AM05 gives HfSn3S6Se2 (space group Cm) a calculated band gap of 0.42 eV.
HSE06+D3(BJ) predicts that Hg2Zn2S3Se (space group P3m1) (on the lattice of Cd2Zn2S3Se) has a calculated band gap of 0.84 eV.
PBE+D4 predicts that In6GaAlN8 (space group P3m1, trigonal) (-1.5% [0001] uniaxial strain) has a calculated band gap of 0.46 eV.
HSE06+D3(BJ)-ATM gives 3C-germanium carbide a calculated band gap of 2.42 eV.
PBE0@PBE gives GeZrO4 (space group Cmmm, orthorhombic) (uniaxial strain ∥ [010]: +2%, transverse dimensions constant) a calculated band gap of 3.96 eV.
GGA-PBEsol gives CdMg4S5 (space group R3m) a calculated band gap of 2.22 eV.
r2SCAN meta-GGA gives Hf2Ti3N5 (space group Immm, orthorhombic) ((001) in-plane biaxial strain of -1.6%) a calculated band gap of 0.00 eV.
r2SCAN meta-GGA predicts that LaHg2 (space group P6/mmm) (-2% biaxial strain in the (0001) plane) has a calculated band gap of 0.00 eV.
HSE06@PBE gives Ag6STeI2 (space group C2, monoclinic) a calculated band gap of 1.28 eV.
GGA-PBE predicts that CdZn4S5 (space group R3m, rhombohedral) ((10-10) in-plane biaxial strain of +1.2%) has a calculated band gap of 1.59 eV. Experimentally, CdZn4S5 (alloy, F-43m) has a band gap of 3.25 eV (film, 190 nm, optical absorption).
GGA-PBEsol predicts that cubic gallium antimonide (-1.6% [001] uniaxial strain) (remark: doubtful: the gap is so narrow that the bands may be crossed or inverted) has a calculated band gap of 0.02 eV. When unstrained GaSb (sphalerite, F-43m) is measured, the band gap is 0.72 eV.
rev-vdW-DF2 gives ZrSe2 (space group P-3m1) a calculated band gap of 0.00 eV. As measured, it has a band gap of 1.18 eV.